4H-BaRhO3 (P63/mmc): calculated and measured properties

Volume. Calculations give 13.43 Å³/atom with PBEsol and 13.78 Å³/atom with r2SCAN. In the lab it is 13.78 Å³/atom (diffraction).